First-principles data

DFT (r2SCAN) predicts that MgCuGa2 in P42/mnm has a magnetization M of 0.00 μ_B/atom.
DFT (r2SCAN) gives a CoZnInGa(100) slab in P42nm (ISPIN = 1) a γ_surf of 1.25 J m⁻².
DFT (r2SCAN) predicts that MgSiBP3 in Cc has a magnetization M of 0.00 μ_B/atom.
Eliashberg theory (on r2SCAN's linear response, with PBEsol's spin-orbit correction) predicts that ScHfN2 in R-3m has a λ⟨ω²⟩ (r2SCAN, with any SOC correction) of 979 meV² and an α²F-weighted log-average phonon energy from r2SCAN, including any correction for SOC of 37.6 meV.
r2SCAN+rVV10 gives strontium phosphide in I-42d an average volume per atom of 30.0 Å³/atom.
hybrid DFT (HSE06) gives defect chalcopyrite manganese thiogallate a magnetization M of 0.00 μ_B/atom.
DFT (r2SCAN) predicts that PrNi5P2 in Immm has a shear modulus of 64 GPa and an E of 170 GPa.
DFT (r2SCAN) gives Cs3Ge in C2 an average volume per atom of 78.6 Å³/atom.
Boltzmann equation in the hybrid HSE06 gives boron subarsenide in R-3m a proportion of lattice thermal conductivity due to interband phonon tunnelling at 300 K (Boltzmann transport, HSE06) of 0.12 %, a κ_L anisotropy (max/min) at 300 K from the HSE06 phonon BTE of 1.23, a lowest directional lattice thermal conductivity at 300 K from the Boltzmann transport equation with HSE06 of 132.71 W/m·K, a mean ratio of phonon linewidth to phonon frequency at 300 K from the Boltzmann equation with HSE06 force constants of 0.17 %, a HSE06-BTE ⟨κ_l⟩ at 300 K of 153.25 W/m·K and an average lattice thermal conductivity at 300 K for a grain size of 20 nm (HSE06) of 12.3 W/m·K. Experimentally, it has a thermal conductivity of 1.2 W/(cm K) (rhombohedral).
r2SCAN+rVV10 predicts that orthorhombic Sb2Se3 in Pnma (temperature: 300) has a c-axis lattice thermal conductivity at 300 K from the Boltzmann transport equation with r2SCAN of 0.72 W/m·K. As measured, it has a thermal conductivity of 1 W/(m K) (300 K).
r2SCAN+rVV10 gives NiRhIn2 in P4/mmm a crystallographic density D_x of 10.40 g/cm³, an energy above the convex hull of competing phases of 59 meV atom⁻¹, a cohesive energy E_c of 4.32 eV per atom and a Fermi-level density of states of 0.49 per eV per atom.
hybrid DFT (HSE06) predicts that ordered Cd0.5Zn0.5In2SnAs4 in P-42m has a computed band gap of 0.28 eV.
DFT (r2SCAN) predicts that BaY2ReIrH12 in R3m has a crystallographic density D_x of 6.03 g/cm³, an energy above the convex hull of competing phases of 124 meV atom⁻¹ and a cohesive energy E_c of 3.60 eV per atom.
hybrid DFT (HSE06) gives Li6MgU2O7N2 in C2/m a computed lowest direct bandgap of 3.07 eV.
DFT (r2SCAN) predicts that Ti4NbCN4 in I4/mmm has an E_f of -1.64 eV per atom.
DFT (r2SCAN) predicts that Na3SrNiBi5 in P21/m has a median-to-maximum ratio of the plasma frequencies along the three principal axes of 0.98, a total solar absorptance of a smooth, flat surface of 34 %, a daylight transmittance at a film thickness of 10 nm of 63 %, a LSPR quality factor −ε′/ε″ (λ = 633 nm) of 2.25, a 633 nm reflectivity of 66 % and an absolute reflectance anisotropy between polarizations at 633 nm of 69 points.
DFT (r2SCAN) gives ZrTi4C5 in C2/m a shear modulus of 181 GPa and an E of 438 GPa.
r2SCAN+rVV10 gives the (21-34) surface of InGeTe2 in R-3m a γ_surf of 0.41 J m⁻².
DFT (r2SCAN) predicts that ordered Ga0.2Al0.8N in P3m1 has a bulk elastic modulus of 208 GPa.
DFT (r2SCAN) predicts that ordered In0.75Al1.25O3 in Ia-3d has a magnetization M of 0.00 μ_B/atom.
HSE06+D3 predicts that calcium carbide in P63/mmc has a magnetization M of 0.00 μ_B/atom.
fully quasi-harmonic phonons in HSE06 (with r2SCAN's k-mesh correction) predicts that ordered Ga0.5Al0.5F3 in R-3 has a HSE06 fully quasi-harmonic mean linear CTE at 300 K of 22.4 ×10⁻⁶ K⁻¹.
DFT (r2SCAN) predicts that MgNi3C in Pm-3m has an absolute ratio of negative- to positive-Grüneisen mode contributions to thermal expansion at 300 K, calculated with r²SCAN of 0.00 % and a r2SCAN full-QHA average linear CTE at 300 K of 9.4 ×10⁻⁶ K⁻¹.
Ziman's formula (on r2SCAN's electron-phonon coupling, with PBEsol's spin-orbit correction) gives Sc4TaN5 in Immm a phonon-limited TCR at 300 K of 0.392 % per K.
DFT (r2SCAN) predicts that Ti2Nb2V3Zn5 in P-6m2 (remark: the magnetic order is undecided) has a largest site-resolved magnetic moment of 0.56 μB, a net magnetization of 0.11 T, a magnitude of the spin polarisation of the Fermi-level density of states of 10 % and a ferromagnetic stabilization energy relative to the lowest competing magnetic order of 0.0 meV per magnetic atom.
r2SCAN+rVV10 predicts that BaB2Se6 in Cmce has a shear modulus of 13 GPa and an E of 35 GPa.
G₀W₀@r2SCAN gives cubic pyrochlore calcium pyrotantalate a computed difference between the direct and fundamental G0W0 band gaps without excitonic effects of 0.00 eV.
r2SCAN+U gives YCu3O6 in C2/c a crystallographic density D_x of 4.83 g/cm³.
DFT (r2SCAN) predicts that HfRuP8 in P-31c has a magnetization M of 0.00 μ_B/atom.
r2SCAN+U gives lanthanum chromate(V) in I41/amd a shear modulus of 34 GPa and an E of 94 GPa.
DFT (r2SCAN) gives a ZrTi2(21-31) slab in P6/mmm a γ_surf of 2.01 J m⁻².
hybrid DFT (HSE06) gives Li3Ba2NbN4 in Pnnm an average volume per atom of 17.6 Å³/atom.